Simulation summary

Q: What does DFT-r2SCAN give for the (100) surface of Ag2Zn2Sn (P4/mbm) (3.9 Å film)?
A: The theoretical electronic band gap is 0.00 eV.

Q: What does DFT-PBEsol give for the (100) face of tetragonal LiAg3Cl4 (No. 121) (t_film = 14.5 Å)?
A: The theoretical electronic band gap is 1.87 eV.

Task: estimate the DFT (LDA) result for Sn3SSe5 (P31m).
Answer: theoretical electronic band gap 0.34 eV
When Sn3SSe5 (alloy, P-3m1) is measured, the optical gap is 1.41 eV (300 K, piezoreflectance).

Q: What does EV93 give for the (100) face of tetragonal BaRuPF (No. 129) (t_film = 10.2 Å)?
A: The theoretical electronic band gap is 0.00 eV.

Q: What does DFT-HSE06 give for monoclinic SnBiAs3S7 (No. 8)?
A: The theoretical electronic band gap is 1.02 eV.

Q: What does DFT-r2SCAN give for the (11-20) face of hexagonal Hf4GePN2 (No. 187) (t_film = 6.6 Å)?
A: The theoretical electronic band gap is 0.00 eV.

Task: estimate the DFT-PBEsol result for the (101) surface of Sc5RhPd4 (P4/mmm) (12.8 Å film).
Answer: theoretical electronic band gap 0.00 eV

Task: estimate the HSE06+D3 result for monoclinic InGa3TeSe2S (No. 6).
Answer: theoretical electronic band gap 1.53 eV

Q: What does DFT-HSE06 give for the (11-20) face of trigonal Sr2Ag2PBi (No. 156) (t_film = 9.3 Å)?
A: The theoretical electronic band gap is 1.12 eV.

Task: estimate the DFT-r2SCAN result for BaAgNiF6 (C2).
Answer: theoretical electronic band gap 0.34 eV

Q: What does DFT-HSE06 give for a thin film exposing the (110) face of TiRuRhZn (~9 Å thick, outermost Rh replaced by Ag)?
A: The theoretical electronic band gap is 0.00 eV.

Task: estimate the DFT-PBEsol result for the (010) face of monoclinic In2Ga2STe5 (No. 8) (t_film = 4.2 Å).
Answer: theoretical electronic band gap 1.46 eV

Task: estimate the DFT-PBEsol result for the (10-10) face of hexagonal V2CrB6 (No. 191) (t_film = 13.3 Å).
Answer: theoretical electronic band gap 0.00 eV

Task: estimate the PBEsol+DMFT result for the (001) face of orthorhombic YCo2In (No. 51) (t_film = 14.1 Å).
Answer: theoretical electronic band gap 0.00 eV

Q: What does DFT-r2SCAN give for orthorhombic TiMoAl4 (No. 74)?
A: The theoretical electronic band gap is 0.00 eV.

Task: estimate the PBEsol+DMFT result for the (110) face of tetragonal FeCo4Al3 (No. 123) (t_film = 8.0 Å).
Answer: theoretical electronic band gap 0.00 eV

Task: estimate the B3LYP result for monoclinic Y4Ag4Se3STe4 (No. 6).
Answer: theoretical electronic band gap 2.76 eV

Task: estimate the HISS result for cubic Sn7C (No. 215).
Answer: theoretical electronic band gap 0.00 eV

Task: estimate the MS-B86bl result for tetragonal SrMg6AlIn (No. 99).
Answer: theoretical electronic band gap 0.00 eV

Task: estimate the WC result for cubic Li2RhAl (No. 216).
Answer: theoretical electronic band gap 0.00 eV

Q: What does rev-vdW-DF2 give for the (101) face of tetragonal Pt2AgZn2 (No. 127) (t_film = 10.5 Å)?
A: The theoretical electronic band gap is 0.00 eV.

Task: estimate the HSEsol result for rhombohedral InTeS2 (No. 166).
Answer: theoretical electronic band gap 0.00 eV

Q: What does DFT-HSE06 give for AlGa3S6 (Cm)?
A: The theoretical electronic band gap is 3.81 eV.

Task: estimate the DFT-PBEsol result for orthorhombic Ni5In3 (No. 65).
Answer: theoretical electronic band gap 0.00 eV